Computed values

r²SCAN run on CaMgCu (#157), Au substitutional on Cu (next to 3 Ca and 6 Mg), 1 out of 18 finished: cell length a = 7.466 Å, lattice parameter c = 4.241 Å, average distance from the dopant site to its 9 nearest neighbors = 2.905 Å, change in average atomic volume = 0.335 %
GGA-PBEsol run on Zr2Cu2Si2AsP (#99) finished: cell length a = 3.598 Å, lattice parameter c = 9.435 Å
r²SCAN run on In2Al2AsSb3 (#5), Pb substitutional on In, 1 out of 8 finished: cell length a = 8.806 Å, lattice parameter b = 12.56 Å, lattice parameter c = 6.256 Å, average distance from the dopant site to its 4 nearest neighbors = 2.917 Å, change in average atomic volume = 1.274 %
r²SCAN run on Ba6Au2Al (#69) finished: cell length a = 5.829 Å, lattice parameter b = 15.40 Å, lattice parameter c = 17.37 Å
r²SCAN run on Nb4N5 (#87) finished: cell length a = 6.883 Å, lattice parameter c = 4.278 Å [observed: a = 6.853, c = 4.27 Å (powder)]
r²SCAN run on Ni2AgCuAl4 (#25) finished: cell length a = 3.785 Å, lattice parameter b = 3.796 Å, lattice parameter c = 7.465 Å, mass per unit volume = 6.143 g/cc, average nearest-neighbour interatomic distance = 2.498 Å, mean separation ⟨d⟩ between nickel and its 12 closest neighbors = 2.618 Å
r²SCAN run on Ti3Mn8Al (#156) finished: cell length a = 4.678 Å, lattice parameter c = 7.725 Å
GGA-PBEsol run on NdRh2Ge2 (I4/mmm) finished: cell length a = 4.111 Å, lattice parameter c = 10.49 Å, mass per unit volume = 9.282 g/cc, average nearest-neighbour interatomic distance = 2.588 Å, shortest interatomic distance = 2.438 Å [observed: a = 4.153, c = 10.363 Å (diffraction)]
r²SCAN run on Ta2IrGa3 (#194), Nb substitutional on Ta, 1 out of 12 finished: cell length a = 5.110 Å, lattice parameter c = 8.055 Å, average distance from the dopant site to its 16 nearest neighbors = 2.993 Å, change in average atomic volume = 0.085 %
r²SCAN run on Ca4InSb (#123) finished: cell length a = 5.345 Å, lattice parameter c = 7.525 Å, mass per unit volume = 3.066 g/cc, average nearest-neighbour interatomic distance = 3.242 Å, shortest interatomic distance = 3.228 Å
HSE run on calcium titanate (#74), S substitutional on O (4-fold site), 1 out of 24 finished: cell length a = 5.492 Å, lattice parameter b = 7.724 Å, lattice parameter c = 5.477 Å, average distance from the dopant site to its 2 nearest neighbors = 2.265 Å, change in average atomic volume = 4.380 %
r²SCAN run on RhPdBi4 (#123) finished: cell length a = 4.762 Å, lattice parameter c = 6.775 Å, mass per unit volume = 11.30 g/cc, average nearest-neighbour interatomic distance = 2.905 Å, mean separation ⟨d⟩ between palladium and its 8 closest neighbors = 2.948 Å
r2SCAN+D3(BJ) run on MgSn2O3 (Pmmn) finished: cell length a = 3.782 Å, lattice parameter b = 11.37 Å, lattice parameter c = 4.759 Å
r2SCAN+rVV10 run on Pt2SSe2Te (#4) finished: cell length a = 5.686 Å, lattice parameter b = 8.542 Å, lattice parameter c = 5.877 Å, β (conventional cell) = 90.78 deg
r²SCAN run on Hf4CN (I41md), B substituting for N, 1 in 6 finished: cell length a = 7.610 Å, lattice parameter c = 6.640 Å, average distance from the dopant site to its 6 nearest neighbors = 2.315 Å, change in average atomic volume = 1.293 %
r²SCAN run on tantalum phosphide (#109), Bi substitutional on P, 1 out of 18 finished: cell length a = 3.348 Å, lattice parameter c = 11.51 Å, average distance from the dopant site to its 6 nearest neighbors = 2.706 Å, change in average atomic volume = 2.350 %
GGA-PBEsol run on MnRuRhSi (#216) finished: cell length a = 5.878 Å, mass per unit volume = 9.387 g/cc, average nearest-neighbour interatomic distance = 2.545 Å, mean separation ⟨d⟩ between silicon and its 8 closest neighbors = 2.545 Å
r²SCAN run on LaYSbO2 (#107), C substitutional on O, 1 out of 10 finished: cell length a = 3.955 Å, lattice parameter c = 13.94 Å, average distance from the dopant site to its 4 nearest neighbors = 2.300 Å, change in average atomic volume = 2.395 %
r²SCAN run on YCuSi (#47), Ge substitutional on Si, 1 out of 8 finished: cell length a = 3.899 Å, lattice parameter b = 4.072 Å, lattice parameter c = 7.072 Å, average distance from the dopant site to its 3 nearest neighbors = 2.392 Å, change in average atomic volume = 0.435 %
r²SCAN run on Sr5Ga2Al3Sn (P-6m2) finished: cell length a = 5.763 Å, lattice parameter c = 10.72 Å
GGA-PBEsol run on LiAgInGaS4 (#5) finished: cell length a = 8.070 Å, lattice parameter b = 10.79 Å, lattice parameter c = 5.707 Å, mass per unit volume = 4.042 g/cc, average nearest-neighbour interatomic distance = 2.366 Å, mean separation ⟨d⟩ between silver and its 4 closest neighbors = 2.499 Å
r²SCAN run on α-tantalum hemicarbide, Sn substitutional on Ta, 1 out of 18 finished: cell length a = 3.113 Å, lattice parameter c = 4.973 Å, average distance from the dopant site to its 3 nearest neighbors = 2.429 Å, change in average atomic volume = 0.776 %
r²SCAN run on In3P2As (Pm), Sb substituting for P (site 3 of 4), 6.25% Sb finished: cell length a = 7.345 Å, lattice parameter b = 4.241 Å, lattice parameter c = 10.39 Å, average distance from the dopant site to its 4 nearest neighbors = 2.763 Å, change in average atomic volume = 1.339 %
HSE run on InGa3PAs3 (#160) finished: cell length a = 4.051 Å, lattice parameter c = 39.89 Å, mass per unit volume = 5.093 g/cc, average nearest-neighbour interatomic distance = 2.466 Å, shortest interatomic distance = 2.447 Å